DFT results

optB88-vdW predicts that the gold gallium telluride AuGaTe2 (P-3m1) has a heat of formation of -0.05 eV atom⁻¹.
MACE-MPA-0 (machine-learned potential) predicts that Ga3PAs2 (P3m1) (on the lattice of Al3PAs2) has an arithmetic mean of the Voigt and Reuss shear moduli of 38.83 GPa, a modulus of elasticity (Hill average) of 99.46 GPa, a C11 of 134.0 GPa, a C12 of 50.26 GPa, a C13 of 42.32 GPa and a C33 of 142.7 GPa.
DFT-PBEsol gives the mercury tin sulfide Hg2SnS3 (P-3m1) a density of states within about 0.2 eV of the Fermi energy of 0.207 states/eV per atom, an arithmetic mean of the Voigt and Reuss shear moduli of 21.81 GPa, a modulus of elasticity (Hill average) of 59.65 GPa, a C11 of 106.8 GPa, a C12 of 61.55 GPa and a C13 of 59.74 GPa.
PET-MAD-S 1.6 (machine-learned potential) predicts that the Y-Ga compound YGa2 (P6/mmm) has a volume of 20.7 Å3/atom. Experimentally, it has a volume of 21.05 Å³/atom (diffraction).